* PbSnO3 [I4/mcm]: GAM volume 14.3 Å³/atom; vs experimental value: PbSnO3 (Fd-3m): volume 15.39 Å³/atom (diffraction)
* Ti2RuCoSb2 [No. 160]: SevenNet-0 (machine-learned potential) volume 18.4 Å³/atom
* C$_8$H$_{10}$ [P2$_1$/c], under an applied pressure of 3 GPa: r2SCAN+D3(BJ) volume 7.1 Å³/atom; vs experimental value: C8H10 (P21/c) at ambient pressure: volume 9.18 Å³/atom (160 K, diffraction)
* Al$_4$NiPtCu$_2$ [Imma]: GGA-PBEsol volume 13.0 Å³/atom
* SrBaNH [P6$_3$mc]: GGA-PBEsol volume 21.5 Å³/atom
* Si$_3$Ge$_4$ [C2/m], under an applied pressure of 4 GPa: PET-OMat-S (machine-learned potential) volume 21.1 Å³/atom
* B6NP4As [P3m1]: GFN1-xTB (tight binding) volume 11.2 Å³/atom
* Ru5RhPt2 [P3m1], +0.75% uniaxial strain along [11-20]: GGA-PBEsol volume 13.8 Å³/atom